1. zircon-type NbBO₄: an optimally tuned hybrid with spin-orbit coupling calculated band gap 4.65 eV
2. paraelectric antimony sulphoiodide: an optimally tuned hybrid with spin-orbit coupling calculated band gap 2.28 eV [experiment: band gap = 1.89 eV (paraelectric orthorhombic Pnma, single crystal, 300 K, optical absorption spectroscopy)]
3. CsTl2InF6 [R3]: PBE0 calculated band gap 6.06 eV
4. Cs2AgPtCl5 [P4/mmm]: r2SCAN meta-GGA calculated band gap 1.49 eV
5. Sc2RhPb [Fm-3m]: DFT (PBEsol) calculated band gap 0.00 eV
6. Mn2TlAsTe [P4/nmm]: r2SCAN+rVV10 calculated band gap 0.00 eV
7. needle-like SrHfSe3 [Pnma]: HSE06 hybrid DFT calculated band gap 0.88 eV
8. epsilon-Cu3Sn [Pmmn]: r2SCAN meta-GGA calculated band gap 0.00 eV [experiment: Cu3Sn (phase not stated): band gap = 0 eV (a metal, no gap)]
9. Au6SeS3 [P2]: r2SCAN+D4 calculated band gap 1.18 eV
10. K₂PdS₂ [Immm, orthorhombic]: HSE06 hybrid DFT calculated band gap 2.23 eV
11. CdIn₂S₄ (cadmium thioindate) [I4̄, tetragonal]: HSE06 hybrid DFT calculated band gap 2.54 eV [experiment: CdIn2S4 (thiospinel, Fd-3m): band gap = 2.3 eV (powder, UV-vis/NIR diffuse reflectance)]
12. BeClF [P2₁2₁2₁, orthorhombic]: r2SCAN meta-GGA calculated band gap 7.43 eV